When Sr2TaO4 in I4/mmm, no. 139 is calculated with r²SCAN, the mean atomic volume is 14.6 A^3/atom.
When YScAl6 in P-6m2 is calculated with r²SCAN, the mean atomic volume is 18.4 A^3/atom.
When HfZrPt2Cu2In2 in P-4m2, no. 115 is calculated with r²SCAN, the mean atomic volume is 17.1 A^3/atom.
When Rb3NdY2S6 in C2/m, no. 12 is calculated with r2SCAN+rVV10, the mean atomic volume is 27.7 A^3/atom.
When CoSb2O3At2 in P-1 is calculated with r2SCAN+rVV10, the mean atomic volume is 24.1 A^3/atom.
We ran r2SCAN+rVV10 on SnHBr3 in P21/c, no. 14 and found that its mean atomic volume is 28.8 A^3/atom.
We ran r2SCAN+rVV10 on VTe2 (vanadium ditelluride) in R-3m, no. 166 and found that its mean atomic volume is 26.1 A^3/atom. When VTe2 (C2/m) is measured, the volume is 24.47 Å³/atom (diffraction).
When BaScReO6 in P312, no. 149 is calculated with r²SCAN, the mean atomic volume is 15.4 A^3/atom.
We ran r²SCAN on ZrRu6P4 in P-6m2, no. 187 and found that its mean atomic volume is 13.7 A^3/atom.
We ran r²SCAN on MgIr2Si in Fm-3m, no. 225 and found that its mean atomic volume is 13.3 A^3/atom.
We ran r2SCAN+rVV10 on Rb3VSe4 in I-43m, no. 217 and found that its mean atomic volume is 33.7 A^3/atom.
We ran r²SCAN on La5Pt2Ge5 in C2/m, no. 12 and found that its mean atomic volume is 25.4 A^3/atom.
When Y2CrTcSi2C in Cm, no. 8 is calculated with r²SCAN, the mean atomic volume is 16.7 A^3/atom.
We ran r²SCAN on TaNi5 in Cmmm, no. 65 and found that its mean atomic volume is 11.5 A^3/atom.
We ran r2SCAN+rVV10 on Y4SiTe2S in P2/m, no. 10 and found that its mean atomic volume is 26.0 A^3/atom.
We ran r2SCAN+rVV10 on Na2Au2ThTe4 in C2/m, no. 12 and found that its mean atomic volume is 28.6 A^3/atom.